{"compound": "AlSiS3", "space_group": "C2/m, #12", "method": "r²SCAN+rVV10", "density [g/cm³]": 2.61, "energy above competing phases [meV/atom]": 40, "cohesive energy [eV/atom]": 4.48}
{"compound": "CaO", "space_group": "Cmcm, #63", "method": "hybrid DFT (HSE06)", "calculated least direct gap [eV]": 4.99, "density [g/cm³]": 3.21, "energy above competing phases [meV/atom]": 64, "measured": "CaO (lime, cubic, Fm-3m): density 3.4 g/cm³; CaO (phase not stated): smallest direct gap 6.93 eV (85 K, from exciton states)"}
{"compound": "RhSr2", "space_group": "I4/mcm, #140", "method": "DFT (r2SCAN)", "shear modulus [GPa]": 16, "Young's modulus [GPa]": 41}
{"compound": "Ta2Sn2O7", "space_group": "P21, #4", "method": "DFT (r2SCAN)", "volume [Å³ per atom]": 13.9, "measured": "Ta2Sn2O7 (Fd-3m): volume 13.08 Å³/atom (diffraction)"}
{"compound": "Bi2Ti2O7", "space_group": "Cc", "method": "r²SCANh", "static permittivity": 119.4, "measured": "Bi2Ti2O7 (Fd-3m): static permittivity 104"}
{"compound": "Mg2SiSe4", "space_group": "I-4", "method": "DFT (r2SCAN)", "electronic permittivity by r2SCAN": 5.07}
{"compound": "SnZnPt", "space_group": "F-43m, #216", "method": "DFT (r2SCAN)", "density [g/cm³]": 10.75, "energy above competing phases [meV/atom]": 8, "cohesive energy [eV/atom]": 3.96, "states at Fermi level [per eV per atom]": 0.36}
{"compound": "LuCuO2", "space_group": "P63/mmc", "method": "r²SCAN+U", "bulk modulus [GPa]": 134}
{"compound": "Ti2Zr", "space_group": "P6/mmm, #191", "method": "G0W0@r²SCAN", "lifetime of electrons at 2 eV by G0W0 [fs]": 3.3, "inelastic mean free path of electrons at 2 eV by G0W0 [nm]": 0.9, "inelastic mean free path of electrons at 5 eV by G0W0 [nm]": 0.3, "lifetime of holes at 2 eV by G0W0 [fs]": 2.8, "inelastic mean free path of holes at 2 eV by G0W0 [nm]": 0.8}
{"compound": "(001)-oriented orthorhombic InLaO3 surface", "method": "DFT (r2SCAN)", "surface energy [J/m²]": 1.23}
{"compound": "(111)-oriented AuNaGe2Cl6 surface", "space_group": "Pa-3, #205", "method": "DFT (r2SCAN)", "surface energy [J/m²]": 0.12}
{"compound": "Li3BO", "space_group": "P-3m1, #164", "method": "DFT (r2SCAN)", "net moment [μB per atom]": 0.00}
{"compound": "AgLiS", "space_group": "R-3m, #166", "method": "r²SCAN+D4", "net moment [μB per atom]": 0.00}
{"compound": "Bi5NiSrNa3", "space_group": "P21/m, #11", "method": "DFT (r2SCAN)", "width of the hyperbolic range of photon energy [eV]": 1.36, "chroma C*": 9, "lightness L*": 84, "redness a*": -1, "yellowness b*": 8, "least plasma energy over polarisations [eV]": 1.02}
{"compound": "delafossite CuAlO2", "space_group": "R-3m", "system": "temperature: 300", "method": "hybrid DFT (HSE06)", "lattice thermal conductivity along c at 300 K by the Boltzmann equation in HSE06 [W/(m K)]": 76.83, "measured": "thermal conductivity 3.5 W/(m K) (delafossite, 298 K, bulk material)"}
{"compound": "CsXeF5", "space_group": "Pnma", "system": "(100) surface", "method": "r²SCAN+rVV10", "surface energy [J/m²]": 0.27}
{"compound": "ScZrInN", "space_group": "P63mc", "method": "DFT (r2SCAN)", "energy of formation [eV per atom]": -1.31}
{"compound": "Ni3Hg2O8", "space_group": "C2/m, #12", "method": "r²SCAN+U+rVV10", "energy of formation [eV per atom]": -0.62}
{"compound": "Pt2GeTe", "space_group": "Pmc21, #26", "method": "r²SCAN+rVV10", "density [g/cm³]": 12.37, "energy above competing phases [meV/atom]": 180, "cohesive energy [eV/atom]": 4.93, "states at Fermi level [per eV per atom]": 0.38}
{"compound": "Ta4Cu2O11", "space_group": "C2/c, #15", "system": "temperature: 300", "method": "Boltzmann equation in r²SCAN+U", "mean lattice thermal conductivity in r2SCAN+U at 300 K [W/(m K)]": 2.17, "lattice thermal conductivity in its worst direction at 300 K by the Boltzmann equation in r2SCAN+U [W/(m K)]": 1.73, "ratio of the best direction's lattice thermal conductivity to the worst's at 300 K by the Boltzmann equation in r2SCAN+U": 1.66, "mean width of the phonons, as a share of their frequency, in r2SCAN+U at 300 K [%]": 3.3, "share of the lattice thermal conductivity that is tunnelling between modes at 300 K by the Boltzmann equation in r2SCAN+U [%]": 30.00}
{"compound": "trigonal GeSb2Te4", "method": "DFT (r2SCAN)", "bulk modulus [GPa]": 24}
{"compound": "Ta4Ti4SrBa3Na4O24", "space_group": "Cm, #8", "method": "r²SCAN+rVV10", "volume [Å³ per atom]": 12.3}
{"compound": "Ga3Co20B6", "space_group": "Fm-3m, #225", "method": "r²SCAN, with independent particles", "film's extinction coefficient k at 193 nm": 1.89, "film's refractive index n at 193 nm": 1.88, "thickness for an optical density of 3 at 193 nm [nm]": 56}
{"compound": "WVSe2S2", "space_group": "P-6m2, #187", "method": "r²SCAN+rVV10", "density [g/cm³]": 6.58, "energy above competing phases [meV/atom]": 21, "cohesive energy [eV/atom]": 5.01}